formula & symmetry & functional & volume [Å³/atom] & measured \\
\hline
tetragonal MnCrO4 (manganese(II) chromate) & #109 & r²SCAN & 9 & MnCrO4 (Cmcm): volume 12.84 Å³/atom (298 K, diffraction) \\
cubic Mn2RhPd & #225 & r²SCAN & 14 & - \\